Simulation summary

| formula | space group | case | method | remark | top optical phonon [cm⁻¹] | expt. |
|---|---|---|---|---|---|---|
| MgGeN2 | R3m | - | PBEsol | without LO-TO splitting | 821 | - |
| InCu₂ScO₄ | #164 | - | LDA | without LO-TO splitting | 764 | - |
| SnCs₂I₆ double perovskite | - | +1% uniaxial strain along [111] | PBE | without LO-TO splitting | 150 | - |
| HgCdMgS₃ | #156 | - | r2SCAN+rVV10 | without LO-TO splitting | 359 | - |
| MoWSe₄ | #59 | -1.5% uniaxial strain along [001] | PBE+D3(BJ) | without LO-TO splitting | 341 | - |
| Zr₂MgO₅ | #63 | - | SevenNet-l3i5 (machine-learned potential) | without LO-TO splitting | 686 | - |
| pyrochlore Hf₂Lu₂O₇ | #227 | - | MACE-MPA-0 (machine-learned potential) | without LO-TO splitting | 800 | - |
| RuZrN₂ | #166 | -1% biaxial strain in the (0001) plane | PET-OMAD-S+D3(BJ) (machine-learned potential) | without LO-TO splitting | 633 | - |
| zinc blende ZnTe | - | +1.5% biaxial strain in the (001) plane | PBE | without LO-TO splitting | 166 | unstrained ZnTe (zinc blende, F-43m): highest zone-centre phonon 177 cm⁻¹ (single crystal, 300 K, off-resonance Raman) |
| GaInN₂ | #156 | -1% biaxial strain in the (0001) plane | PBE | without LO-TO splitting | 629 | - |
| Ge₃Si | #156 | +5.4% shear strain between [1-100] and [0001] | PBE | without LO-TO splitting | 383 | - |
| Fe₄TbLu | #216 | - | PET-OMat-S (machine-learned potential) | without LO-TO splitting | 248 | - |
| LiInSe | #12 | - | MACE-MPA-0 (machine-learned potential) | without LO-TO splitting | 498 | - |
| V3Nb2C5 | I4/mmm | - | PET-MAD-S 1.6 (machine-learned potential) | without LO-TO splitting | 666 | - |
| PaOBr₃ | #12 | +2.4% shear strain between [100] and [010] | r2SCAN+D3(BJ) | without LO-TO splitting | 579 | - |
| MnB₂ | #191 | - | MACE-MPA-0 (machine-learned potential) | not the ground state; without LO-TO splitting | 868 | - |